| compound | space group | system | functional | remark | result | experiment |
|---|---|---|---|---|---|---|
| Ga2AlP2Sb | I-4m2, no. 119 | - | PET-OMat-S (machine-learned potential) | - | bulk modulus 64 GPa | - |
| body-centered cubic Ta | - | - | PBEsol | - | density 17.00 g/cm³; mean distance to the nearest neighbour 2.842 Å; lattice constant a 3.282 Å; mean distance from the Ta site to its 8 nearest neighbours 2.842 Å | density 16.6 g/cm³ (bulk), a = 3.3 Å (bcc, 298 K) |
| ScAlN2 | P-4m2, no. 115 | - | PBEsol | - | lowest optical phonon at the zone centre (negative if imaginary) 268.6 cm⁻¹; mean lattice thermal conductivity at 300 K 83.24 W/(m K); lattice thermal conductivity across the c axis at 300 K 95.79 W/(m K); lattice thermal conductivity along the c axis at 300 K 58.13 W/(m K); mean lattice thermal conductivity at 300 K with a single isotope of each element 83.30 W/(m K) | - |
| alpha-ZrSi | - | - | PBEsol | - | density of states within about 0.2 eV of the Fermi level 0.269 states/eV per atom; shear modulus (Hill average) 99.16 GPa; Young's modulus (Hill average) 244.3 GPa; Poisson's ratio (Hill average) 0.232; longitudinal speed of sound in a polycrystal 7.046 km/s; transverse speed of sound in a polycrystal 4.163 km/s | - |
| face-centered cubic Pd | - | - | PBEsol | - | shear modulus (Hill average) 52.89 GPa; Young's modulus (Hill average) 146.2 GPa; elastic constant C11 246.6 GPa; elastic constant C12 187.2 GPa; elastic constant C44 77.78 GPa; Poisson's ratio (Hill average) 0.382 | shear modulus 43.6 GPa (fcc), Young's modulus 121 GPa (isotropic mean value), C11 227 GPa (cubic, single crystal, 298 K, adiabatic), C12 173 GPa (single crystal, 298 K), C44 70.8 GPa (fcc, single crystal), Poisson's ratio 0.394 (fcc, 298 K, annealed) |
| AuIn2 | Fm-3m | - | PW91 | - | density of states within about 0.2 eV of the Fermi level 0.341 states/eV per atom; mean Fermi velocity 11.76 10⁵ m/s | - |
| Ti2CGe MAX phase | P63/mmc | +3% biaxial strain in the (0001) plane | MACE-MPA-0 (machine-learned potential) | - | volume 14 Å³ per atom | - |
| AlB2-type HfB2 | P6/mmm, no. 191 | - | PBE | without LO-TO splitting | highest zone-center phonon frequency 806 cm⁻¹ | - |
| ZnSe | Cmc21, no. 36 | - | PBE | - | volume 24 Å³ per atom | ZnSe (F-43m): volume 22.76 Å³/atom (diffraction) |
| KZnAs | P63/mmc, no. 194 | +1.5% uniaxial strain along [0001] | HSE06@PBE | - | theoretical smallest direct gap 1.165 eV | - |
| rutile OsO2 | - | -4.5% biaxial strain in the (110) plane | PBEsol | - | strain normal to the (110) plane 2.650 % | - |
| ScAuC | P63mc, no. 186 | - | PBEsol | - | elastic Debye temperature 319.1 K | - |